Calculated properties

optB86b-vdW gives AgLiB2Te4 [I-4] a volume of 23.7 Å³/atom.
DFT (r2SCAN) predicts that Zn3MgSeTe3 [R3m] has a volume of 28.1 Å³/atom.
DFT (PBEsol) gives WMo3Se12 [P-1] a volume of 21.9 Å³/atom.
PET-MAD-S 1.6 (machine-learned potential) predicts that Hg4S3Se [I4/mmm] has a volume of 21.9 Å³/atom.
hybrid DFT (HSE06) predicts that ZnPt2TiLa [I-4m2] (+1.5% biaxial strain in the (100) plane) has a volume of 20.0 Å³/atom.
DFT (PBEsol) predicts that NbHfAsP [P-6m2] has a volume of 17.5 Å³/atom.
PET-OMAD-S (machine-learned potential) predicts that AuK [Fm-3m] has a volume of 35.7 Å³/atom.
r²SCAN+rVV10 predicts that AgCd5 [P-6m2] has a volume of 19.9 Å³/atom.
HISS gives TiMoAl [P63/mmc] a volume of 15.3 Å³/atom.
DFT (PBEsol) gives gamma''-NbNi3 [I4/mmm] (+2% uniaxial strain along [001]) a volume of 12.0 Å³/atom. In the lab, unstrained NbNi3 (I4/mmm) shows a volume of 12.14 Å³/atom (diffraction).
DFT (r2SCAN) predicts that CuLaC2 [Cmcm] has a volume of 14.1 Å³/atom.
MACE-MPA-0 (machine-learned potential) predicts that MgScZr2 [P4mm] has a volume of 23.1 Å³/atom.